At the PBEsol level, LaAlH6 (R-3m) shows a lattice parameter a of 6.435 angstrom, a c-axis length of 6.248 angstrom, a theoretical density of 3.823 g/cc, a mean NN distance of 1.817 angstrom and a minimum nearest-neighbour distance of 1.735 angstrom. In experiments on LaAlH6 (R-3m), a = 6.527, c = 6.321 Å (powder, diffraction refinement).